Calculated properties

At the PBEsol level, AlB2-type MgB2 in P6/mmm shows a compression modulus of 153 GPa. Experiment gives MgB2 (P6/mmm) a bulk modulus of 155 GPa (hexagonal MgB2 (AlB2 type), powder, 300 K, synchrotron x-ray diffraction in diamond anvil cell).
According to rigid-ion Morse (force field), Ca2ZrTiO6 in Pmm2 (remark: doubtful: it relaxed to a cell whose proportions differ from the given one's by over 8%) has a compression modulus of 157 GPa.
According to PET-OMat-S (machine-learned potential), PdNi3Ge2Si2 in Pm has a compression modulus of 141 GPa.
According to SevenNet-l3i5 (machine-learned potential), Tl3As5O9 in P31m has a compression modulus of 4 GPa.
According to PET-OMat-S (machine-learned potential), orthorhombic MoAl in Cmmm has a compression modulus of 173 GPa.
According to PET-MAD-S 1.6 (machine-learned potential), tetragonal CuZn2ScS4 in I-42m has a compression modulus of 74 GPa.
At the SCAN level, cubic Au3Mg in Pm-3m shows a compression modulus of 136 GPa.
At the PBE level, hexagonal close-packed Pd shows a compression modulus of 167 GPa. When Pd (phase not stated) is measured, the bulk modulus is 195.6 GPa (80 K, cubic, from single-crystal elastic constants).
According to PET-OMat-S (machine-learned potential), trigonal InB2N3 in P3m1 has a compression modulus of 212 GPa.
At the PET-OMat-S (machine-learned potential) level, orthorhombic MnRuPd2 in Pmmm (remark: not the ground state) shows a compression modulus of 170 GPa.
According to LDA, hexagonal InP in P-6m2 has a compression modulus of 78 GPa. As measured, InP (F-43m) has a bulk modulus of 72.5 GPa.
At the MACE-MPA-0+D3(BJ) (machine-learned potential) level, monoclinic CSi3O8 in C2 shows a compression modulus of 37 GPa.
According to PET-OMat-S (machine-learned potential), Ge5HfN8 in Pm has a compression modulus of 150 GPa.
At the PET-OMat-S (machine-learned potential) level, cubic TiO in Pm-3m shows a compression modulus of 213 GPa.
At the SevenNet-l3i5 (machine-learned potential) level, tetragonal Y2PtZn in P4/mmm shows a compression modulus of 83 GPa.
At the MEAM (force field) level, orthorhombic Mn2CoNi in Pmmm shows a compression modulus of 173 GPa.